According to HSE06 hybrid DFT, tetragonal ordered Hf0.5Zr0.5Ga (I41md, tetragonal) has a computed band-gap energy of 0.00 eV.
At the sX-LDA level, Ta2Re7 (P-3m1) shows a computed band-gap energy of 0.00 eV.
At the r2SCAN meta-GGA level, monoclinic TiPd2Ag4 intermetallic (C2/m, monoclinic) (under 5 GPa) shows a computed band-gap energy of 0.00 eV.
At the HSE06 hybrid DFT level, trigonal HfS2 (hafnium sulfide) (P-3m1, trigonal) (lattice fixed to that of HfSe2) shows a computed band-gap energy of 2.27 eV. As measured, unstrained HfS2 (1T, CdI2-type, P-3m1) has a band gap of 1.99 eV (300 K, optical absorption).
According to MVS, trigonal CoAu2CuSn4 intermetallic (P3m1, trigonal) has a computed band-gap energy of 0.00 eV.
At the r2SCAN+rVV10 level, monoclinic In3AlN3As (Pm, monoclinic) (-1.2% isotropic strain within the (100) plane) shows a computed band-gap energy of 0.00 eV.
According to MVS, trigonal Ca3Au2Hg2Sb4 (calcium gold mercury antimonide) (P-3m1, trigonal) has a computed band-gap energy of 0.00 eV.
According to LMBJ, tetragonal SrAgTeCl (P4/nmm, tetragonal) has a computed band-gap energy of 2.30 eV.